HfZrGe2O8 (I-4), neutral Zr-on-Ge antisite (site 2 of 2), 24-atom cell by HSE06@PBE => calculated widest gap near the Fermi level 5.990 eV, calculated gap between filled and empty levels 5.990 eV
1T-SnSe2 by PBE+D3(BJ) => calculated smallest direct gap 0.788 eV [lab value: smallest direct gap = 1.62 eV (optical measurement)]
Ga2NP (P-4m2), carbon substituting for nitrogen (CN), 1 of 8 replaced by PBE+D4 (remark: doubtful: it includes the strain energy of another functional's geometry) => substitution energy 2.13 eV
Si3Ge2C (Pm) by r²SCAN (remark: doubtful: it includes the strain energy of another functional's geometry) => energy of mixing from SiGe and SiC in the Pm structure 145.8 meV/atom
gamma-CuTi(101) surface, 13.8-Å-thick slab by EAM (force field) => surface energy 1.65 J/m2
NbTa2Hf2C5 (C2/m), boron substituting for carbon (BC) (next to 1 Hf, 2 Nb and 3 Ta), 1 of 15 replaced by r²SCAN => density of states within about 0.4 eV of the Fermi level 0.271 states/eV per atom
ordered Sn0.125Si0.875C (Pm) by PBEsol => calculated widest gap near the Fermi level 1.435 eV, calculated gap between filled and empty levels 1.435 eV
Pt2Mo-type Ni2V(001) surface (Immm), 11.3-Å-thick slab by r2SCAN+rVV10 => work function 5.01 eV
2H-AlN, neutral aluminum-site vacancy (VAl), +2.4% biaxial strain in the (0001) plane, 48-atom supercell by PBEsol => mean outward shift of the defect site's first shell of neighbours 0.231 Å, largest shift of a host atom 0.255 Å
NbTa2C3 (C2/m), boron substituting for carbon (BC) (site 2 of 2), 1 of 15 replaced by r2SCAN+SOC => density of states within about 0.4 eV of the Fermi level 0.309 states/eV per atom
PtIrGeSi(010) surface (P21/m), 3.6-Å-thick slab by PBEsol => work function 4.66 eV
Ba3SrH6N2Se12 (P-6) by PET-MAD-S 1.6+D3(BJ) (machine-learned potential) (remark: doubtful: the cell and its end members may not have kept one structure) => energy of mixing from Ba2H3NSe6 and Sr2H3NSe6 in the P-62m structure 1.853 meV/atom
L12 MgAg3(111) surface (Pm-3m), 7.2-Å-thick slab by PBE (remark: doubtful: the k-mesh, or the interpolation on it, may be too coarse) => density of states within about 0.2 eV of the Fermi level 0.399 states/eV per atom
ordered PtGe0.5Si0.5 (Pmc21), neutral germanium-site vacancy (VGe), supercell size: 32 atoms by r²SCAN => density of states within about 0.4 eV of the Fermi level 0.222 states/eV per atom
ordered Sc0.75Al0.25N (I4/mmm), neutral hydrogen interstitial (H_i), supercell size: 32 atoms by PBE => largest shift of a host atom 0.337 Å
Al4TaTi (Imma), neutral titanium-on-tantalum antisite defect (TiTa), 24-atom supercell, elemental reference states by PBE (remark: doubtful: it includes the strain energy of another functional's geometry) => formation energy -0.75 eV
Co2Pr2I (P63/mmc) by LDA => largest spin moment on one atom 0.000 μB
ordered In0.5Ga0.5N (P3m1), zinc substituting for gallium (ZnGa) (site 3 of 3), 1 of 9 replaced by PBE (remark: doubtful) => net spin moment of the cell 0.195 μB, largest spin moment on one atom 0.016 μB
Ni2LuB2C(100) surface (I4/mmm), 3.4-Å-thick slab by PBEsol => surface energy 2.45 J/m2
GaAlO3 (R-3), Cd substituting for Ga, 1 in 8 by PBEsol => net spin moment of the cell 1 μB, largest spin moment on one atom 0.105 μB
CuSe (P4/nmm), two-dimensional (2D) nanosheet, 4-layer stack by PBE+D3(BJ) => work function 5.50 eV
ordered Ba0.5Sr0.5 (Pm-3m) by r²SCAN => volume 60.6 Å³/atom
CdPbI4 (R-3m), neutral cadmium-site vacancy (VCd), supercell size: 24 atoms by PBE+D3(BJ) (remark: doubtful: the moment doesn't fit the electron count, so bands are partly filled on this k-mesh) => calculated widest gap near the Fermi level 2.047 eV, calculated gap between filled and empty levels 0.000 eV
ordered W0.75Mo0.25Se2 (Pmm2), phosphorus substituting for selenium (PSe) (site 3 of 4), 1 of 16 replaced by PET-OMat-S+D3(BJ) (machine-learned potential) => substitution energy 0.87 eV
ordered Hf0.25Zr0.75SiC2 (Cm) by PBEsol => hole mass (harmonic mean over directions) 1.810 m_e, energy of mixing from HfSiC2 and ZrSiC2 in the Cm structure 2.492 meV/atom
orthorhombic Sr2Si (Pnma) by PBEsol (remark: doubtful: it includes the strain energy of another functional's geometry) => formation energy -0.39 eV/atom [lab value: formation enthalpy = -119.1 kJ/mol (powder, 298 K, Knudsen effusion mass spectrometry and weight loss)]
ordered InTe0.5Se0.25S0.25 (Pm), two-dimensional (2D) nanosheet, 1-layer by r2SCAN+SOC => electron effective mass 0.23 m_e
ZnMg5O6 (Cmmm) by HSEsol => calculated widest gap near the Fermi level 4.579 eV, calculated gap between filled and empty levels 4.579 eV
Pt3NiAl4 (R3), neutral Ni vacancy, 32-atom cell by PBEsol (remark: doubtful) => density of states within about 0.4 eV of the Fermi level 0.210 states/eV per atom
ordered Hg0.25Zn0.75S(11-20) surface (P3m1), 7.7-Å-thick slab by HSE06@PBE => calculated band gap 2.92 eV
Al3CoRhRu(010) surface (Amm2), 6.2-Å-thick slab by r²SCAN => work function 4.77 eV
ordered In0.4Ga0.4Al0.2As (R3m) by PBE => lattice constant a 4.184 Å, lattice constant c 51.43 Å